Simulation summary

With PBE+U, we obtain for Gd4Pt15Pd (space group P4/mmm) a formation energy of -0.72 eV per atom.
Calculations on Ta2NbC3 (space group Immm) with LDA (remark: doubtful: it includes the strain energy of another functional's geometry) yield a formation energy of -0.62 eV per atom.
With PET-OMat-S (machine-learned potential), we obtain for MoNb2N3 (space group P-3m1) a formation energy of -0.64 eV per atom.
Calculations on Zn3S2Se (space group P2/m) with LDA yield a formation energy of -0.57 eV per atom.
With r²SCAN, we obtain for TaSi3C4 (space group P3m1) a formation energy of -0.16 eV per atom.
Calculations on Cd2SSe (space group R3m) with PET-OMat-S (machine-learned potential) yield a formation energy of -0.63 eV per atom.
Calculations on InSc2AlN4 (space group P2/m) with PBEsol yield a formation energy of -1.28 eV per atom.
In experiments on PtSi (Pnma), the formation enthalpy is -120 kJ/mol, or -0.62 eV/atom (298.15 K). Calculations on PtSi (space group P213) with PBE yield a formation energy of -0.47 eV per atom.
With PET-OMAD-S (machine-learned potential), we obtain for Sc2BAlN4 (space group P4/mmm) a formation energy of -0.83 eV per atom.
With LAK, we obtain for Mg3ZnO4 (space group Cmmm) (remark: doubtful: it includes the strain energy of another functional's geometry) a formation energy of -2.68 eV per atom.
Calculations on VRe4 (space group Fmmm) with r²SCAN+rVV10 (remark: doubtful: it includes the strain energy of another functional's geometry) yield a formation energy of 0.03 eV per atom.
With SevenNet-l3i5 (machine-learned potential), we obtain for BiTaO4 (space group Cmmm) a formation energy of -2.10 eV per atom.
Calculations on LiBiO3 (space group R-3c) with PBEsol yield a formation energy of -1.14 eV per atom.
Calculations on V3FeSi4 (space group R3) with MACE-MPA-0 (machine-learned potential) yield a formation energy of -0.43 eV per atom.
Calculations on TaCu5 (space group R-3c) with MACE-MPA-0 (machine-learned potential) yield a formation energy of 0.16 eV per atom.
With PBE, we obtain for Co2PtPdSi4 (space group Pm) (remark: doubtful: it includes the strain energy of another functional's geometry) a formation energy of -0.57 eV per atom.
Calculations on W2Sn2Se3Te5 (space group P3m1) with BLYP (remark: doubtful: it includes the strain energy of another functional's geometry) yield a formation energy of 0.06 eV per atom.
With PET-OMat-S (machine-learned potential), we obtain for Ni3Cu3InSn (space group Pmm2) a formation energy of 0.26 eV per atom.
With LDA, we obtain for BaMnS3 (space group P63/mmc) (remark: doubtful: it includes the strain energy of another functional's geometry) a formation energy of -1.30 eV per atom.
With PBE+D3(BJ), we obtain for WAs2 (space group I4/mmm) (remark: doubtful: it relaxed to a cell whose proportions differ from the given one's by over 8%) a formation energy of 0.19 eV per atom.
Experimentally, CdSe (P63mc) has a formation enthalpy of -32.6 kcal/mol (300 K). With PBE, we obtain for wurtzite CdSe a formation energy of -0.63 eV per atom.
With PW91, we obtain for Mg2ZrGeO6 (space group Pmm2) (remark: doubtful: it includes the strain energy of another functional's geometry) a formation energy of -2.38 eV per atom.
In experiments on ZnSO4 (Pnma), the formation enthalpy is -978.55 kJ/mol (298 K). Calculations on alpha-ZnSO4 with PBE yield a formation energy of -1.40 eV per atom.
Calculations on AlSbP2Br2 (space group P2/m) with PBEsol yield a formation energy of -0.23 eV per atom.